Computed values

ScPd2Cu (space group P4/mmm); r2SCAN meta-GGA; elastic constant C13: 119.3 GPa; elastic constant C33: 215.3 GPa; elastic constant C44: 61.47 GPa; Poisson's ratio (Hill average): 0.326; longitudinal speed of sound in a polycrystal: 5.086 km/s; transverse speed of sound in a polycrystal: 2.586 km/s
Mg<sub>2</sub>CdZn<sub>2</sub>S<sub>5</sub> (magnesium cadmium zinc sulfide) (space group R3m, #160); r2SCAN meta-GGA; lowest optical phonon at the zone centre (negative if imaginary): 34.06 cm⁻¹; mean lattice thermal conductivity at 300 K: 8.823 W/(m K); lattice thermal conductivity across the c axis at 300 K: 10.88 W/(m K); mean lattice thermal conductivity at 300 K with a single isotope of each element: 9.141 W/(m K)
MgPb2Ge2S5 (space group R3m); PET-OMat-S (machine-learned potential); volume: 22 Å³/atom
Ga<sub>2</sub>AlLa<sub>3</sub>Ca<sub>3</sub>Si<sub>3</sub> (space group C2, #5); DFT (PBEsol); bulk modulus: 56 GPa
Ta-Co-Zn compound TaCo<sub>3</sub>Zn<sub>2</sub> (space group P4/mmm, #123); optB88-vdW; density of states within about 0.2 eV of the Fermi level: 0.576 states/eV per atom; largest spin moment on one atom: 0.117 μB
ZrAlGe (zirconium aluminum germanide) (space group P-62m, #189); OFR2; calculated band gap: 0.0 eV
Si<sub>6</sub>GeC<sub>5</sub> (space group P31m, #157); DFT (PBEsol) (remark: without LO-TO splitting); highest zone-center phonon frequency: 803 cm-1
AuInSe2 (space group P1); DD-r2SCANH; calculated band gap: 2.4 eV
YAlSe<sub>3</sub> (yttrium aluminum selenide) (space group R3m, #160); HSE06+D3; volume: 25 Å³/atom
RuNiMgGa (space group F-43m); HSE06 hybrid DFT; calculated band gap: 0.0 eV
HfSH<sub>2</sub> (space group R-3m, #166); SCAN+rVV10; formation energy: -1.0 eV/atom
KLiF<sub>2</sub> (potassium lithium fluoride) (space group R-3m, #166); r2SCAN meta-GGA; density: 1.730 g/cm³; mean distance to the nearest neighbour: 1.929 Å; lattice constant a: 3.857 Å; lattice constant c: 18.78 Å; mean distance from the Li site to its 2 nearest neighbours: 1.688 Å
CdHfN<sub>2</sub> (cadmium hafnium nitride) (space group R-3m, #166), +0.8% (0001) biaxial strain; HSE12; volume: 13 Å³/atom
GePTe<sub>3</sub> (space group R-3, #148); rVV10; bulk modulus: 20 GPa
Cs2NbOF5 (space group I4mm); r2SCAN meta-GGA; calculated band gap: 5.0 eV
Co<sub>4</sub>CuFeSc<sub>2</sub>C<sub>2</sub> (space group I4/mmm, #139); DFT (PBEsol); bulk modulus: 222 GPa
SrScIr4 (space group F-43m); r2SCAN meta-GGA (remark: without LO-TO splitting); highest zone-center phonon frequency: 219 cm-1
Mg<sub>2</sub>Li<sub>2</sub>SbAs (space group P4mm, #99); TASK; hole mass (harmonic mean over directions): 0.448 m_e
CdAlPS (space group R3m); DFT (PBEsol) (remark: without LO-TO splitting); highest zone-center phonon frequency: 422 cm-1
Mg<sub>2</sub>STe (space group R-3m, #166); HSE06 hybrid DFT; calculated smallest direct gap: 1.905 eV
Co-Fe compound CoFe<sub>4</sub> (space group C2/m, #12); PBEsol+DMFT; largest lasting moment of a d shell in the paramagnet: 0.790 μB; largest instantaneous moment of a d shell: 1.986 μB; mass enhancement of the quasiparticles: 1.965
P<sub>2</sub>O<sub>2</sub>S (space group P-3m1, #164); MACE-MPA-0 (machine-learned potential) (remark: doubtful: it relaxed to a cell whose proportions differ from the given one's by over 8%); volume: 14 Å³/atom
LaIn<sub>2</sub>BiTe<sub>4</sub> (lanthanum indium bismuth telluride) (space group P2/m, #10), +3.6% (001) biaxial strain; DFT (PBEsol); lowest optical phonon at the zone centre (negative if imaginary): 18.76 cm⁻¹
ZrTaCN (space group P6<sub>3</sub>mc, #186), lattice parameters set to TaNbCN values; r2SCAN meta-GGA; mean distance to the nearest neighbour: 2.186 Å; mean distance from the Zr site to its 6 nearest neighbours: 2.283 Å
Hf-Ti-In compound Hf<sub>3</sub>TiIn (space group Imm2, #44), +3% strain applied along the [100] axis; DFT (PBEsol); density of states within about 0.2 eV of the Fermi level: 1.022 states/eV per atom; energy relative to the unstrained cell: 2.793 meV/atom; uniaxial stress, positive in tension: 1.488 GPa
Mn-Co-Sn compound MnCo<sub>2</sub>Sn (space group Fm-3m, #225); MN15-L; net magnetic moment: 1.5 μB/atom; vs observed: saturation moment per atom = 1.27 μB
LaHfN<sub>2</sub> (lanthanum hafnium nitride) (space group R-3m, #166); HSE06 hybrid DFT; density of states within about 0.2 eV of the Fermi level: 0.218 states/eV per atom; mean Fermi velocity: 8.522 10⁵ m/s
OsO<sub>4</sub> (osmium oxide) (space group I-42m, #121), P = 4 GPa; r2SCAN+D3(BJ); volume: 13 Å³/atom; vs observed: OsO4 (C2) at ambient pressure: volume = 16.43 Å³/atom (diffraction)
MoVSe<sub>4</sub> (molybdenum vanadium selenide) (space group P-6m2, #187); B3LYP; calculated band gap: 0.9 eV
CdMg<sub>3</sub>O<sub>4</sub> (cadmium magnesium oxide) (space group R-3m, #166); r2SCAN meta-GGA; mean electron effective mass: 0.40 m_e
YHf2Rh3 (space group P4/mmm); BEEF-vdW; formation energy: -0.9 eV/atom
Zr2TiSiO8 (space group Imm2); revTPSS; calculated smallest direct gap: 2.525 eV